Calculated properties

| crystal | space group | case | theory | theoretical VBM–CBM gap [eV] | measured |
|---|---|---|---|---|---|
| hexagonal YPdP | #194 | +3% equibiaxial strain in (0001), other strain components zero | DFT (r2SCAN) | 0.00 | - |
| monoclinic ordered In0.5Ga0.5Se0.75Te0.25 | #8 | - | r2SCAN+D3(BJ) | 0.88 | - |
| tetragonal WMo2 | #129 | - | DFT (LDA) | 0.00 | - |
| hexagonal BaNiSe3 | #194 | - | HSEsol | 0.00 | - |
| trigonal K2SnH6 | #164 | - | OFR2 | 1.18 | - |
| trigonal CsTiO6Br | #149 | - | hybrid DFT (HSE06) | 2.80 | - |
| monoclinic Sr2SnI6 | #12 | +1.5% (001) biaxial strain | HSE06+D3(BJ) | 2.92 | - |
| rhombohedral MgInAlO4 | #160 | - | evGW@r2SCAN | 5.42 | - |
| CuBrCl | P2/m | - | PBEsol+DMFT | 0.00 | - |
| tetragonal Ba2ScLiO4 | #123 | - | DFT (LDA) | 1.90 | - |
| TiNiCuAl | P63mc | - | hybrid DFT (HSE06) | 0.00 | - |
| rhombohedral ordered CdSe0.2Te0.8 | #160 | -1% (0001) biaxial strain | DFT (LDA) | 0.15 | unstrained CdSe0.2Te0.8 (alloy, F-43m): band gap = 1.43 eV (photoluminescence) |
| tetragonal Hf4GaPb | #97 | lattice parameters set to Hf4AlPb values | r2SCAN+SOC | 0.00 | - |
| monoclinic Ni5Ge | #12 | - | hybrid DFT (HSE06) | 0.00 | - |
| cubic HfNb2O7 | #205 | pressure: 2 GPa | TPSSh | 4.83 | - |
| trigonal CaBiAsO6 | #149 | - | RS-DDH | 4.01 | - |